Computed values

## rhombohedral C (R-3m), R-3m configuration 1 prior to optimization
GFN1-xTB (tight binding) results
energy difference ΔE with respect to the P63/mmc phase: 1.04 meV/atom

## monoclinic Al$_2$BN$_4$Sc (Pm)
PET-MAD-S 1.6 (machine-learned potential) results
atomic volume: 10.0 A^3/atom

## InGa2AlO6 (R3), -1% biaxial strain in the (0001) plane
DFT-PBE results
out-of-plane strain normal to (0001): 0.721 %

## Sc4GaN5 (Immm), on the lattice of Sc4InN5
HSE03 results
theoretical E$_g$ (direct): 1.715 eV

## orthorhombic vanadium titanium germanide VTiGe$_2$ (Pmmn), at the lattice parameters of HfTiGe$_2$
revPBE results
net spin moment: 0.14 μB per atom

## rhombohedral platinum nickel silicide PtNiSi$_4$ (R-3m), under an applied pressure of 2 GPa
LAK results
density of states within about 0.2 eV of the Fermi energy: 0.296 states/eV per atom

## rutile NbO2 (P42/mnm)
DFT (LDA) results
atomic volume: 11.7 A^3/atom
measured: NbO2 (I41/a): volume 11.59 Å³/atom (diffraction)

## Sn5Pb3O8 (P4mm)
rVV10 results
formation energy per atom: -1.36 eV atom⁻¹